First-principles data

optB86b-vdW predicts that a neutral W vacancy (next to 6 S) in W2Mo2S5Se3 (P3m1) (48-atom cell) has a largest spin moment on one atom of 0.015 μB.

HSE06 hybrid DFT gives the HfVO₄(001) surface (P2₁) (d_slab = 5.0 Å) a largest spin moment on one atom of 0.832 μB.

HSE06 hybrid DFT predicts that orthorhombic CoTe₂ has a largest spin moment on one atom of 1.372 μB.

In experiments on CuCrS2 (R3m), the ordered moment is 2.37 μB (for Cr, by neutron diffraction). DFT (PBEsol) gives CuCrS2 (R3m) a largest spin moment on one atom of 2.817 μB.

DFT (PBE) predicts that a neutral germanium-site vacancy (V_Ge) (site 2 of 2) in GeSi₂N₄ (Pm) (28-atom host supercell) (remark: doubtful) has a largest spin moment on one atom of 0.348 μB.

rev-vdW-DF2 predicts that neutral antisite tungsten on the tellurium sublattice (W_Te) (site 2 of 3) in ordered W₀.₅Mo₀.₅Se₀.₅Te₁.₅ (P3m1) (24-atom host supercell) has a largest spin moment on one atom of 0.001 μB.

LAK predicts that MnSb₂F₁₂ (P1̄) has a largest spin moment on one atom of 4.623 μB.

DFT-LDA predicts that the MnZnSe₂(112̄0) surface (P3m1) (d_slab = 4.0 Å) has a largest spin moment on one atom of 4.739 μB.

PBEsol0 predicts that a sheet of CdCl2-type CoCl2 (R-3m) (2 layers) has a largest spin moment on one atom of 2.681 μB.

DFT (PBEsol) gives the rock-salt GdSb(001) surface (d_slab = 15.3 Å) a largest spin moment on one atom of 6.963 μB.

As measured, GaFeO3 (Pc2_1n, Pna21) has an ordered moment of 4.5 μB (for Fe, Fe2 site). DFT (PBE) gives GaFeO₃ (R32) (remark: not the ground state) a largest spin moment on one atom of 4.032 μB.

Measurements on CrCl3 (R-3) find an ordered moment of 2.86 μB (for Cr, at 5.5 K, by neutron diffraction, on a single crystal). DFT-LDA gives rhombohedral CrCl3 (R-3) a largest spin moment on one atom of 2.759 μB.

BLYP predicts that V2RuIrO8 (P2/m) (remark: doubtful) has a largest spin moment on one atom of 0.466 μB.

HSE03 gives HfWTi₂O₈ (Cmm2) a largest spin moment on one atom of 0.507 μB.

DFT-LDA gives a neutral selenium-site vacancy (V_Se) in ordered PbS₀.₇₅Se₀.₂₅ (R3̄m) (32-atom host supercell) a largest spin moment on one atom of 0.001 μB.

DFT (PBEsol) predicts that the β-CsCrCl₃(100) surface (d_slab = 12.4 Å) (remark: not the ground state) has a largest spin moment on one atom of 3.306 μB.